Computed values

Within PBE+D3, an I-for-S substitution (6-fold site) in a sheet of antimony trisulfide (-0.5% in-plane biaxial strain, 3.7% I doping) is found to have a calculated widest gap near the Fermi level of 1.013 eV and a calculated gap between filled and empty levels of 0.000 eV. A neutral Ru-on-Si antisite in Ru4Ge3Si [R3] (32-atom cell, from the pure elements) was studied in PBEsol, where its formation energy equals 2.83 eV. A Sr-for-Rb substitution (site 1 of 2) in Rb2SBr3I3 [No. 160] (25% Sr doping) was studied in PBEsol, where its lattice constant a equals 7.656 Å, its lattice constant c equals 17.96 Å, its mean distance from the doped site to its 12 nearest neighbours equals 3.688 Å and its change in volume per atom equals 0.695 %. Within PBEsol, RuNiSi2 [No. 123] is found to have a formation energy of -0.54 eV/atom. Within r2SCAN, a Sb-for-S substitution (next to 1 Mg and 3 Zn) in Mg2Zn2S3Se [No. 156] (ε_biaxial = +1.6%, strain plane (0001) in the ordered-cell basis, Sb doping level 8.33%) (remark: doubtful: the moment doesn't fit the electron count, so bands are partly filled on this k-mesh) is found to have a calculated widest gap near the Fermi level of 1.628 eV and a calculated gap between filled and empty levels of 0.000 eV. Within PBEsol, lutetium nickel borocarbide [No. 139] is found to have a volume of 10.3 Å³/atom. Within PET-OMat-S (machine-learned potential), a P-for-Si substitution (site 3 of 9) in GeSi9C2 [No. 6] (1 in every 18 substituted) is found to have a substitution energy of 0.72 eV. An atomically thin sheet of As4Se3S3 was studied in PBE, where its formation energy equals -0.12 eV/atom. Within GFN1-xTB (tight binding), diamond-cubic Ge [Fd-3m] is found to have a volume of 24.4 Å³/atom. In the lab, it shows a volume of 22.63 Å³/atom (diffraction). Within PBE, Si4SnGe3 [P-43m] is found to have a highest zone-centre vibration of the computed cell of 383.6 cm⁻¹ and an energy of mixing from SiGe and SiSn in the F-43m structure of 29.04 meV/atom. Within PBE, HfTa2Si6 [C222] is found to have a density of states within about 0.2 eV of the Fermi level of 0.212 states/eV per atom. Within revTPSS, the chalcopyrite silver indium telluride(110) surface (9.1 Å slab) (remark: doubtful: it includes the strain energy of another functional's geometry) is found to have a surface energy of 0.22 J/m2. A slab model of the (001) surface of lead sulfide (≈12 Å thick, Pb → Sn substitution at the outermost Pb sites) was studied in HSE06@PBE, where its ionization potential equals 4.80 eV. the PdNiGeSi(110) surface [No. 25] (7.0 Å slab) was studied in PBEsol, where its density of states within about 0.2 eV of the Fermi level equals 0.339 states/eV per atom. Within HSE06@PBE, a neutral O interstitial in monoclinic HfO2 [P21/c] (24-atom cell) is found to have a calculated widest gap near the Fermi level of 5.720 eV and a calculated gap between filled and empty levels of 5.720 eV. As measured, undoped HfO2 (monoclinic, P21/c) has a band gap of 5.8 eV. Within PBEsol, Pt substituting for Co in CsCl-type CoSi [Pm-3m] (12.5% Pt) is found to have a lattice constant a of 2.798 Å, a mean distance from the doped site to its 8 nearest neighbours of 2.510 Å and a change in volume per atom of 4.971 %.